We ran DFT-r2SCAN on HfCuPb in Pnma and found that its a is 6.869 Å, its length of lattice vector b is 4.000 Å, its lattice parameter c is 8.452 Å, its theoretical density is 12.85 g/cm³ and its ⟨d_NN⟩ is 2.685 Å. We ran MACE-MPA-0+D3(BJ) (machine-learned potential) on ordered Ba3Hf0.5Ti1.5O7 in No. 38 and found that its formation energy from the elements is -3.30 eV per atom. When MnCo4Al5 in No. 123 (at the lattice parameters of MnCo4Ga5) is calculated with optPBE-vdW, the magnetic moment per atom is 0.23 μB/atom. When Cs4AuH3 in No. 69 (ordered Fmm2 structure) is calculated with PET-OMat-S (machine-learned potential), the arithmetic mean of the Voigt and Reuss shear moduli is 5.18 GPa, the modulus of elasticity (Hill average) is 12.68 GPa, the maximum zone-centre vibrational frequency of the computational cell is 519.1 cm^-1, the total energy with respect to the Pmmm-ordered phase is 1.404 meV/atom, the Voigt-Reuss-Hill Poisson ratio ν_VRH is 0.224 and the polycrystalline longitudinal elastic wave velocity v_l is 1.920 km/s. We ran SevenNet-l3i5 (machine-learned potential) on RbLi3Ta4O12 in Im-3 and found that its lowest zone-centre optic mode frequency (negative when imaginary) is 25.32 cm^-1. We ran DFT-r2SCAN on Hf2MnIn in No. 123 and found that its formation energy from the elements is -0.15 eV per atom. When Mg3LiAg2 in No. 123 is calculated with PET-OMat-S (machine-learned potential), the formation energy from the elements is -0.20 eV per atom. We ran PBEsol+DMFT on Y2MnZrS6 in No. 146 and found that its largest screened d-shell local moment in the paramagnetic phase is 4.756 Bohr magnetons and its highest instantaneous on-site magnetic moment of the d electrons is 4.782 Bohr magnetons. When InSeS in No. 12 is calculated with HSE06+D3, the computed direct band gap is 1.378 eV, the arithmetic mean of the Voigt and Reuss shear moduli is 24.53 GPa, the modulus of elasticity (Hill average) is 62.39 GPa and the Voigt-Reuss-Hill Poisson ratio ν_VRH is 0.272. When YNi2P2 in No. 70 is calculated with BEEF-vdW, the atomic volume is 15.2 Å^3/atom. When MoO3 in P6/mmm is calculated with PBEsol+SOC, the near-Fermi-level density of states (DOS, window half-width ≈ 0.2 eV) is 0.172 states/eV per atom and the mean Fermi speed is 6.243 10⁵ m/s. We ran DFT-r2SCAN on LuCu6O8 in No. 225 and found that its near-Fermi-level density of states (DOS, window half-width ≈ 0.4 eV) is 0.433 states/eV per atom, its arithmetic mean of the Voigt and Reuss shear moduli is 43.40 GPa, its modulus of elasticity (Hill average) is 118.6 GPa, its elastic constant C11 is 201.3 GPa, its elastic constant C12 is 122.1 GPa and its elastic constant C44 is 46.13 GPa. We ran DFT-HSE06 on LaMnAl6 in P4/mmm and found that its computed VBM–CBM gap is 0.00 eV. We ran DFT-r2SCAN on ordered Hg0.6Zn0.4S in No. 160 and found that its atomic volume is 23.4 Å^3/atom. We ran DFT-r2SCAN on Co4PdCu in No. 8 (remark: doubtful: it includes the strain energy of another functional's geometry) and found that its formation energy from the elements is 0.09 eV per atom. We ran PET-OMAD-S (machine-learned potential) on alpha-Y2Si2O7 in P-1 (-1% uniaxial strain along [001]) and found that its atomic volume is 11.8 Å^3/atom. In experiments on unstrained Y2Si2O7 (P-1), the volume is 11.89 Å³/atom (diffraction).